Simulation summary

According to HSE06@PBE, Al2SbAs in P-4m2 has a theoretical band gap of 1.45 eV.
According to PBE+D3(BJ), Rb3BrI2 in P-3m1, No. 164 has a theoretical band gap of 3.72 eV.
At the PBE+D3 level, an atomically thin sheet of magnesium lead oxide (MgPbO2) (under an in-plane biaxial strain of -3%) shows a theoretical band gap of 2.67 eV.
According to PBEsol, the Na-Sn compound NaSn2 in I4/mmm, No. 139 (in the NaIn2 lattice) has a theoretical band gap of 0.00 eV.
At the PBEsol level, NaCl-type lanthanum monoantimonide ((001)-plane biaxial strain: +0.5%) shows a theoretical band gap of 0.00 eV. Experiment gives unstrained LaSb (NaCl type, Fm-3m) a band gap of 0 eV (a metal, no gap).
According to HSE06+D3(BJ), orthorhombic tridymite (silicon(IV) oxide) in C2221, No. 20 has a theoretical band gap of 7.41 eV. Experimentally, SiO2 (P3221) has an optical gap of 8.5 eV (the onset of absorption, not the exciton's peak, at 80 K, by optical absorption, on a single crystal).
According to HSE06@PBE, spinel magnesium indate has a theoretical band gap of 3.46 eV.
At the PBE0@PBE level, AsI3 (arsenous iodide) in R-3, No. 148 (ε_[1-100] = +2%, uniaxial) shows a theoretical band gap of 3.50 eV. When unstrained AsI3 (R-3) is measured, the band gap is 2.54 eV (single crystal, linear extrapolation to 0 K).
According to AM05, hafnium carbide (Hf6C5) in C2/m, No. 12 ((001)-plane biaxial strain: +0.8%) has a theoretical band gap of 0.00 eV.
At the PBEsol level, calcium aluminum zirconium oxide (CaAl2ZrO6) in R32, No. 155 shows a theoretical band gap of 3.68 eV.
According to PBEsol, cobalt nickel boride (CoNiB2) in Amm2, No. 38 ((001)-plane biaxial strain: +1.5%) has a theoretical band gap of 0.00 eV.
According to HSEsol, Bi2Se3 in Pnma (-3% biaxial strain in the (010) plane) has a theoretical band gap of 1.13 eV. In the lab, unstrained Bi2Se3 (trigonal layered, R-3m) shows a band gap of 0.2 eV (optical measurement).
According to r2SCAN+D3(BJ), AlB5N6 in P-62m, No. 189 (ε_[1-100] = +3%, uniaxial) has a theoretical band gap of 4.31 eV.
According to PW91, In2GaSbAs2 in Imm2, No. 44 has a theoretical band gap of 0.00 eV.
According to PBE, yttrium indium aluminum arsenide (YInAlAs3) in I4mm, No. 107 has a theoretical band gap of 0.00 eV.
According to GW (G0W0 from PBE), scandium aluminum nitride (ScAlN2) in P3m1, No. 156 has a theoretical band gap of 4.27 eV.